DFT results

PBEsol0 predicts that orthorhombic SnS$_{2}$ (tin disulfide) (Ibam) has a calculated direct gap E$_{g}$,dir of 3.667 eV. Experiment gives SnS2 (P-3m1) a smallest direct gap of 2.88 eV (optical measurement).
PBE+U predicts that ScCu2GaO4 (P-3m1) has a calculated direct gap E$_{g}$,dir of 2.258 eV.
HSE06@PBE gives tetragonal Ba$_{2}$O$_{9}$Sn$_{3}$Sr (P4/mmm) ((001) biaxial strain, ε = +1.5%) a calculated direct gap E$_{g}$,dir of 3.060 eV.
DFT-LDA predicts that cubic Ca$_{2}$HfO$_{6}$Sn (Fm-3m) (with the lattice vectors of Sr$_{2}$HfSnO$_{6}$) has a calculated direct gap E$_{g}$,dir of 3.147 eV.
HSE06 hybrid DFT predicts that cubic Ag2O (Pn-3m) has a calculated direct gap E$_{g}$,dir of 1.232 eV. Experiment gives it a band gap of 1.46 eV (p-type).
DFT-LDA predicts that LuGa2AlO6 (Cm) has a calculated direct gap E$_{g}$,dir of 2.858 eV.
optB88-vdW gives cubic CdS$_{4}$Sc$_{2}$ (Fd-3m) a calculated direct gap E$_{g}$,dir of 0.966 eV. In the lab, CdS4Sc2 (Fd-3m) shows a band gap of 2.3 eV (spinel).
revPBE predicts that Y3TaO7 (Cmcm) (-2% biaxial strain in the (001) plane) has a calculated direct gap E$_{g}$,dir of 3.661 eV.